Within r2SCAN+rVV10, Po2Te3 in R-3m is found to have a shear modulus μ of 6 GPa and a tensile modulus of 18 GPa. Within DFT (r2SCAN), Mg5Al6O14 (magnesium aluminum oxide) in C2/m is found to have a shear modulus μ of 117 GPa and a tensile modulus of 289 GPa. F3 O1 Ta1 in Immm was studied in r2SCAN+rVV10, where its shear modulus μ equals 66 GPa and its tensile modulus equals 157 GPa. Y2Mo2O7 in I41/a was studied in r2SCAN+U, where its shear modulus μ equals 93 GPa and its tensile modulus equals 242 GPa. In4S5 (indium sulfide) in P-3m1 was studied in DFT (PBEsol), where its shear modulus μ equals 14 GPa and its tensile modulus equals 36 GPa. N9 S5 Y14 in R-3m was studied in DFT (r2SCAN), where its shear modulus μ equals 94 GPa and its tensile modulus equals 229 GPa. Within r2SCAN+rVV10, Ge1 N3 Ti4 in P6_3/mmc is found to have a shear modulus μ of 144 GPa and a tensile modulus of 358 GPa. Within DFT (r2SCAN), As1 B1 in P6_3mc is found to have a shear modulus μ of 138 GPa and a tensile modulus of 312 GPa. Measurements on As1 B1 (cubic, F-43m) find a Young's modulus of 388 GPa (single crystal). Measurements on As1 B1 (zinc blende, F-43m) find a shear modulus of 128 GPa (single crystal, from measured elastic constants). Sc8O (scandium oxide) in P-3m1 was studied in DFT (r2SCAN), where its shear modulus μ equals 39 GPa and its tensile modulus equals 99 GPa. TiTc2Si (titanium technetium silicide) in Fm-3m was studied in DFT (r2SCAN), where its shear modulus μ equals 93 GPa and its tensile modulus equals 248 GPa. Within DFT (r2SCAN), B2 Be1 N2 O1 in Cmc2_1 is found to have a shear modulus μ of 281 GPa and a tensile modulus of 649 GPa. Within DFT (r2SCAN), Sr2NiPdH6 (strontium nickel palladium hydride) in Fm-3m is found to have a shear modulus μ of 31 GPa and a tensile modulus of 82 GPa. PdAg intermetallic in P6_3/mmc was studied in DFT (r2SCAN), where its shear modulus μ equals 47 GPa and its tensile modulus equals 126 GPa. Within DFT (r2SCAN), Ta3Ge2 (tantalum germanide) in P4/mbm is found to have a shear modulus μ of 97 GPa and a tensile modulus of 251 GPa. As1 O3 Y1 in C2/c was studied in r2SCAN+rVV10, where its shear modulus μ equals 46 GPa and its tensile modulus equals 120 GPa. Ca1 Sb2 Te4 in R-3m was studied in r2SCAN+rVV10, where its shear modulus μ equals 20 GPa and its tensile modulus equals 50 GPa.